SeO3 (P-421c); GW (G0W0 from r2SCAN); calculated band gap 5.5 eV
Al5As4Bi (No. 82); HSE06; calculated band gap 1.9 eV
hcp nickel, +3% uniaxial strain along [0001], other dimensions held; PBEsol+SOC; calculated band gap 0.0 eV [measured: unstrained Ni (Fm-3m): band gap 0 eV (a metal, no gap)]
Ga3Al3N5P (No. 25); PBEsol; calculated band gap 0.0 eV
MgCd2Zn2O5 (P1), Cm order; r2SCAN; calculated band gap 0.9 eV
Ta (R-3m); r2SCAN; calculated band gap 0.0 eV [measured: Ta (Im-3m): band gap 0 eV (a metal, no gap)]
Tm2PdPtSb2 (P-4m2); HISS (remark: doubtful); calculated band gap 0.4 eV
Zr3Ru2Pt (No. 123); HSE06; calculated band gap 0.0 eV
Ga2Ge2O7 (No. 15); mBJ; calculated band gap 5.1 eV
CaIrSiSn (Cmc21), at 2 GPa; PBEsol; calculated band gap 0.0 eV
ScAl6BN8 (P3m1); HISS+SOC; calculated band gap 4.4 eV
ScPtAg2 (No. 123); r2SCAN+SOC; calculated band gap 0.0 eV
C2H4O2 (Pna21); r2SCAN+D3(BJ); calculated band gap 5.7 eV
high-temperature La2WO6, -0.75% biaxial strain in the (001) plane; HISS; calculated band gap 5.1 eV
scheelite-type scandium vanadate; AM05; calculated band gap 2.5 eV [measured: ScVO4 (I41/amd): optical gap 3.49 eV (77 K, lowest band of the luminescence excitation spectrum)]
Ti2TaS2Se4 (No. 156); HSE06+D3(BJ); calculated band gap 0.0 eV
Bi6O8Te (No. 148); evGW0@r2SCAN; calculated band gap 2.8 eV
WIrCo2 (No. 63), +1.6% biaxial strain in the (010) plane; r2SCAN; calculated band gap 0.0 eV
EuPtGe3 (No. 107), on the lattice of EuCoGe3; PBEsol; calculated band gap 0.0 eV
HBr (Fm-3m), at 1.5 GPa; HSE12; calculated band gap 0.0 eV
C28H20N2O2S2 (No. 14); DD-r2SCANH; calculated band gap 2.6 eV
Mg2AuInS4 (Fmm2); HSE06; calculated band gap 2.2 eV
LaPtAu2 (No. 15), at 1.5 GPa; rMS-RPBEl; calculated band gap 0.0 eV
NbMnGa (No. 107); HSE06; calculated band gap 0.0 eV
Cs3NbO2S2 (No. 44), on the lattice of Cs3VO2S2; DSH; calculated band gap 5.5 eV
LaNiO2 (No. 123), at 10 GPa; HSEsol; calculated band gap 0.0 eV
Al2PbZrO6 (No. 146); r2SCAN; calculated band gap 3.5 eV
Tl2LiMnH6 (No. 164), at 4 GPa; HSE06 (remark: doubtful); calculated band gap 0.6 eV
Pb2Si5C (No. 156); PBEsol; calculated band gap 0.0 eV
Li2YLuS4 (No. 119); r2SCAN-L; calculated band gap 2.3 eV
higher manganese silicide Mn4Si7, +1.6% uniaxial strain along [001]; HISS; calculated band gap 1.5 eV [measured: unstrained Mn4Si7 (P-4c2): band gap 0.6 eV (from intrinsic conduction above 500 C, compositions MnSi1.73 to MnSi1.75)]
ordered Sn0.3Ge0.4Si0.3 (No. 44); N12 (remark: doubtful: the gap is so narrow that the bands may be crossed or inverted); calculated band gap 0.1 eV